optB88-vdW run on MgS (F-43m) finished: lattice constant a = 5.674 Å; vs experiment: a = 5.62 Å (zincblende)
vdW-DF3-opt2 run on BH4Na (No. 137) finished: lattice constant a = 4.276 Å, lattice constant c = 5.785 Å; vs experiment: a = 4.332 Å (low-temperature tetragonal, below 190 K, X-ray diffraction)
optB88-vdW run on half-Heusler HfCoSb (F-43m) finished: lattice constant a = 6.059 Å; vs experiment: a = 6.038 Å
PBE+U run on orthoferrite FeO3Sm finished: lattice constant a = 5.691 Å, lattice constant b = 7.785 Å, lattice constant c = 5.422 Å; vs experiment: a = 5.595, b = 7.707, c = 5.399 Å (powder XRD, on the paper's own axes)